The (010) facet of ordered In0.5Al0.5Se (Cc) (4.3 Å thick film) was studied in r2SCAN meta-GGA, where its electron affinity equals 3.3 eV.

Experiment gives CsCuO (Ama2) a volume of 25.60 Å³/atom (diffraction). Within r2SCAN+D3(BJ), CsCuO (I4/mmm) is found to have a cell volume per atom of 24 Å3/atom.

The (110) facet of LiNbIrAl (F-43m) (10.8 Å thick film) was studied in DFT (PBEsol), where its work function Φ equals 3.8 eV.

The point defect V_Pt[0] (next to 4 Co, 2 Ni and 6 Pt) in CoPt2Ni (Pmm2) (supercell of 32 atoms) was studied in r2SCAN meta-GGA, where its near-Fermi-level density of states (DOS, window half-width ≈ 0.4 eV) equals 0.942 states/eV per atom, its degree of spin polarisation around EF equals -61.84 %, its total spin magnetic moment of the cell equals 28.68 μB and its largest on-site spin moment equals 2.228 μB.

The (010) facet of FePt3Ni4 (Immm) (3.7 Å thick film) was studied in r2SCAN meta-GGA, where its work function Φ equals 5.1 eV.

The (11-20) facet of RbNaHg2Br6 (R-3) (10.7 Å thick film) was studied in PBEsol+D3 (remark: doubtful: the cells may differ in a second way, such as a distortion that only some of them made, so their differences needn't come from the stated change), where its ionization energy equals 6.6 eV.

Within r2SCAN meta-GGA, TiCoNi2Al4 (P4/mmm) is found to have a near-Fermi-level density of states (DOS, window half-width ≈ 0.4 eV) of 0.533 states/eV per atom.

Co substituting for Pd in Y2Pd6B (Fm-3m) (1 in 24) was studied in PET-OMat-S (machine-learned potential), where its ΔE_sub equals 0.9 eV.

Within PET-OMat-S (machine-learned potential), La2BiS (R-3m) is found to have a polycrystalline shear modulus in the Voigt-Reuss-Hill approximation of 31.31 GPa, a Young's modulus E in the Hill approximation of 80.02 GPa, a second-order elastic constant C11 of 98.86 GPa, a second-order elastic constant C12 of 34.03 GPa, a second-order elastic constant C13 of 46.96 GPa and a second-order elastic constant C33 of 86.51 GPa.

The point defect V_Ba[0] in BaSrFe2O6 (P4/mmm) (supercell of 40 atoms) was studied in HSE06 hybrid DFT, where its largest on-site spin moment equals 3.642 μB.

The (110) facet of Mg2IrZn2 (C2/c) (8.5 Å thick film) was studied in DFT (PBEsol), where its work function Φ equals 3.7 eV.

Within r2SCAN+D3(BJ)-ATM, InAl2BAs4 (R3m) (remark: doubtful: it includes the strain energy of another functional's geometry) is found to have a ΔHf of -0.2 eV/atom.

TiNiZnIn (F-43m) was studied in HSE06 hybrid DFT (remark: doubtful: it includes the strain energy of another functional's geometry), where its ΔHf equals -0.2 eV/atom.

Within DFT (PBEsol), the (010) surface of Ba2Ir2BGe2 (C2/m) (10.7 Å film) is found to have a calculated Eg of 0.0 eV.

Ti4Co3Pd (C2/m) was studied in DFT (PBEsol), where its near-Fermi-level density of states (DOS, window half-width ≈ 0.4 eV) equals 1.246 states/eV per atom, its degree of spin polarisation around EF equals 2.91 % and its largest on-site spin moment equals 0.582 μB.

The (010) facet of ordered In0.5Ga0.5S (P21/m) (5.5 Å thick film) was studied in HISS, where its ionization energy equals 5.7 eV.

Within vdW-DF-cx, the (10-10) facet of LaIr (P63/mmc) (7.7 Å thick film) is found to have a near-Fermi-level density of states (DOS, window half-width ≈ 0.2 eV) of 0.451 states/eV per atom.

Within optB88-vdW, Ba2CoZnN (P4/mmm) is found to have a near-Fermi-level density of states (DOS, window half-width ≈ 0.4 eV) of 0.651 states/eV per atom.

Within HSE06 hybrid DFT, Sr3PbO5 (P-43m) is found to have a crystal density of 5.442 g/cm^3, an avg. NN distance rNN of 2.279 Å, an a-axis lattice constant of 5.516 Å and an average distance between Sr and its 6 nearest neighbours of 2.604 Å.

CrRh2Ni5 (Pbam) was studied in r2SCAN+rVV10, where its near-Fermi-level density of states (DOS, window half-width ≈ 0.4 eV) equals 1.393 states/eV per atom.

The point defect O_i[0] in Zr8CN7 (P4/mmm) (supercell of 32 atoms) was studied in BEEF-vdW, where its near-Fermi-level density of states (DOS, window half-width ≈ 0.4 eV) equals 0.278 states/eV per atom.

Within r2SCAN meta-GGA, the (100) facet of SrGaAlSe4 (P4/nbm) (3.8 Å thick film) is found to have a γ_surf of 0.3 J m-2.

Within SCAN, a neutral Cu vacancy (site 3 of 3) in RuCu3Al6 (P3m1) (30-atom cell, from the pure elements) (remark: doubtful: it includes the strain energy of another functional's geometry) is found to have an energy of formation of 1.7 eV.

Within HSE12, the (100) facet of LuFe4Ge2 (P42/mnm) (10.5 Å thick film) is found to have a calculated Eg of 0.0 eV.

Within DFT (PBEsol), the point defect V_Ga[0] in CeNiGa (P-62m) (supercell of 27 atoms) (remark: doubtful) is found to have a near-Fermi-level density of states (DOS, window half-width ≈ 0.4 eV) of 2.167 states/eV per atom.

Within r2SCAN meta-GGA, the (110) surface of AgSnSb (F-43m) (4.8 Å film) (remark: doubtful) is found to have a work function Φ of 4.5 eV.

The point defect Mg_Zn in AuZnGe (F-43m) (sublattice concentration 1/8) was studied in r2SCAN meta-GGA, where its a-axis lattice constant equals 6.092 Å, its mean dopant–neighbour distance over the 4 closest atoms equals 2.670 Å and its relative change in mean atomic volume equals 0.765 %.

A thin film exposing the (0001) face of Y3Co2 (about 12 Å thick, with erbium in place of the outermost yttrium) was studied in DFT-LDA, where its near-Fermi-level density of states (DOS, window half-width ≈ 0.2 eV) equals 4.150 states/eV per atom, its degree of spin polarisation around EF equals -85.70 % and its largest on-site spin moment equals 2.393 μB.

The (110) facet of Sc6N5 (C2/m) (13.6 Å thick film) was studied in DFT (PBEsol), where its near-Fermi-level density of states (DOS, window half-width ≈ 0.2 eV) equals 0.441 states/eV per atom.

Within MACE-MPA-0 (machine-learned potential), the point defect Na_Ti in Ti6Ir7Al16 (Fm-3m) (sublattice concentration 1/6) is found to have a ΔE_sub of 1.8 eV.

The (100) facet of SrCu2SiS4 (I-42m) (9.2 Å thick film) was studied in r2SCAN+SOC (remark: doubtful: it includes the strain energy of another functional's geometry), where its γ_surf equals 0.4 J m-2.

Pd6Zn2B (Fm-3m) was studied in r2SCAN+D3(BJ)-ATM, where its ΔHf equals -0.4 eV/atom.